{"formula": "aluminum nitride (AlN)", "sg": "P42/mnm, tetragonal", "experiment": "AlN (hexagonal, P63mc): formation enthalpy = -318 kJ/mol (298 K)", "xc": "vdW-DF3-opt2", "heat of formation [eV atom⁻¹]": -1.5}
{"formula": "CsMg4SbBi2", "sg": "P4/mmm, tetragonal", "xc": "LDA", "remark": "without LO-TO splitting", "maximum zone-center phonon frequency (no LO-TO splitting) [1/cm]": 267}
{"formula": "CuTi2Sb3", "sg": "P-4m2, tetragonal", "experiment": "volume = 22.18 Å³/atom (diffraction)", "xc": "PBEsol", "average volume per atom [Å3/atom]": 19}
{"formula": "Ga3AlN3As", "sg": "P3m1, trigonal", "xc": "MACE-MPA-0 (machine-learned potential)", "average volume per atom [Å3/atom]": 14}